{"compound": "Ag", "space_group": "Fm-3m", "system": "at 6 GPa", "expt.": "Ag (Fm-3m) at ambient pressure: volume = 17.06 Å³/atom (diffraction)", "method": "PBE", "V/N [Å³/atom]": 16.9}
{"compound": "SnIn2ZrO6", "space_group": "R32", "method": "mBJ", "remark": "doubtful", "electron band mass [m0]": 1.30}
{"compound": "In2AsP", "space_group": "P3m1", "system": "-1% biaxial strain in the (0001) plane", "method": "PBEsol", "V/N [Å³/atom]": 26.4}
{"compound": "ReTe2", "space_group": "Pa-3", "system": "-0.8% biaxial strain in the (110) plane", "method": "CHGNet 0.3.0 (machine-learned potential)", "V/N [Å³/atom]": 23.4}
{"compound": "LaTiNO2", "space_group": "Pmma", "system": "at 5 GPa", "method": "r2SCAN", "theoretical band gap Eg [eV]": 1.10}
{"compound": "AgCuCr2O4", "space_group": "C2/m", "method": "LDA", "V/N [Å³/atom]": 10.9}
{"compound": "Co2Ir2GeSi3", "space_group": "Pm", "system": "on the lattice of Co2Ni2GeSi3", "method": "PBEsol", "average nearest-neighbor distance [Å]": 2.258, "average nearest-neighbor distance at the 10-coordinate Ir site [Å]": 2.538}
{"compound": "MgAl2S2Se2", "space_group": "R-3m", "system": "-0.8% biaxial strain in the (0001) plane", "method": "PBE+D3(BJ)", "directionally averaged hole effective mass (harmonic mean) [m0]": 0.941, "E(ε) − E(0) [meV/atom]": 1.170, "average in-plane normal stress (+ tensile, − compressive) [GPa]": -1.030}
{"compound": "TaIrO4", "space_group": "Pmmm", "method": "SCAN", "remark": "doubtful: it includes the strain energy of another functional's geometry", "ΔEf [eV/atom]": -1.93}
{"compound": "Rb2K2Se3S3", "space_group": "Cm", "method": "PBE", "incompressibility [GPa]": 13}
{"compound": "Sc2S2Se", "space_group": "I-4m2", "system": "at 6 GPa", "method": "MACE-MPA-0 (machine-learned potential)", "V/N [Å³/atom]": 22.5}
{"compound": "Cr3Si-type Mo3Si", "method": "PBE", "incompressibility [GPa]": 249}